orthorhombic K₂PdO₂ in No. 36 / DFT-HSE06 / theoretical smallest direct gap: 3.422 eV / hole mass (harmonic mean over directions): 2.399 m_e
cubic Nb₃Ni in No. 223 / DFT-HSE06 / bulk modulus: 196 GPa
rhombohedral MgAgCl₃ in No. 148 / DFT (LDA) / formation energy: -1.45 eV per atom
MgZn4S5 in I-4 / r²SCAN+D3(BJ)-ATM / theoretical smallest direct gap: 3.017 eV
monoclinic HfRuTi₂N₂ in No. 6 / r²SCAN+SOC / formation energy: -1.08 eV per atom
trigonal Ti₃W₃Al₂C₄ in No. 156 / PET-MAD-S 1.6 (machine-learned potential) / lowest optical phonon at the zone centre (negative if imaginary): 55.45 cm⁻¹
orthorhombic PdNi₂AgSn₂ in No. 65 / MACE-MPA-0 (machine-learned potential) / volume: 18.4 Å³ per atom
CdI2-type SiS₂ / rev-vdW-DF2 / volume: 18.2 Å³ per atom [measured: SiS2 (I-42d): volume 21.34 Å³/atom (diffraction)]
monoclinic In₃Al₂GaP₆ in No. 12 / WC / density of states within about 0.4 eV of the Fermi level: 0.457 states/eV per atom
rhombohedral Mg₂Cu₃As in No. 166 / SevenNet-0 (machine-learned potential) / lowest optical phonon at the zone centre (negative if imaginary): 64.28 cm⁻¹
Hg2Zn2Se3Te in Cm, -2.4% biaxial strain in the (001) plane / DFT-HSE06 / theoretical smallest direct gap: 0.700 eV
Pt8Pd in I4/mmm / GFN1-xTB (tight binding) / lowest optical phonon at the zone centre (negative if imaginary): 74.26 cm⁻¹